First-principles data

Formula	Symmetry	Case	Functional	Remark	Magnetic moment per atom [μB/atom]	measured
monoclinic CuF2	P21/c	-	r2SCAN+rVV10	in its own antiferromagnetic order	0.00	-
orthorhombic lithium copper vanadate	-	-	HSE06+D3	in its own antiferromagnetic order	0.00	saturation moment per atom 0.1643 μB (single crystal, in a saturating field, along c, 1.3 K, pulsed-field magnetisation)
α-MnAs	P63/mmc	-	OFR2	-	1.53	saturation moment per atom 1.7 μB (NiAs type, 0 K)
CsCl-type HfRh	-	-	rVV10	-	0.00	-
spinel ZnCr2S4	Fd-3m	-	PBE0	-	0.86	saturation moment per atom 0.8571 μB (single crystal, in a saturating field, 1.5 K, pulsed-field magnetisation)
gadolinium aluminate perovskite	Pnma	-	DFT-PBE	in its own antiferromagnetic order	0.00	-
Sc5Ga3	P63/mcm	-	optB88-vdW	-	0.00	-
MnGa4	Im-3m	-	r2SCAN+D3	in its own antiferromagnetic order	0.00	-
pseudo-hollandite TlCr5Se8	-	-	RPBE	in its own antiferromagnetic order	0.00	-
D022 VNi3	-	-	rev-vdW-DF2	-	0.00	-
Heusler Ru2MnGe	-	-	vdW-DF3-opt2	in its own antiferromagnetic order	0.00	-
EuIn2As2	P63/mmc	-	B3LYP	-	1.40	saturation moment per atom 1.4 μB (hexagonal, single crystal, in a saturating field, 5 K, SQUID magnetisation)
spinel Mn ferrite	-	-	DFT-PBEsol	-	0.71	saturation moment per atom 0.657 μB (spinel)
Eu3Sb4S9	Pnma	-	RPBE	it relaxed far from the starting structure	1.29	-
molybdenum diiodide	Cmce	-	DFT-r2SCAN	-	0.00	-
Sc2Co	I4/mcm	-	optB88-vdW	-	0.00	-
fluorite terbium dioxide	-	4f electrons not frozen in the core	HSEsol	in its own antiferromagnetic order	0.00	-
monoclinic tungsten dioxide	-	-	DFT-PBE	-	0.00	-
theta-Fe4Al13	C2/m	-	rVV10	-	0.00	-
Eu3In2P4	Pnnm	-	DFT-PBE	-	2.32	-
cobalt monoboride	Pnma	-	r2SCAN-L	-	0.00	-
full-Heusler Co2FeSi	-	-	rVV10	-	1.34	saturation moment per atom 1.49 μB
europium(III) tungstate	C2/c	-	RPBE	-	0.71	-
orthorhombic gadolinium orthoferrite	-	-	rVV10	in its own antiferromagnetic order	0.00	saturation moment per atom 0.0098 μB (orthoferrite, in a saturating field, weak ferromagnetic moment of canted antiferromagnet)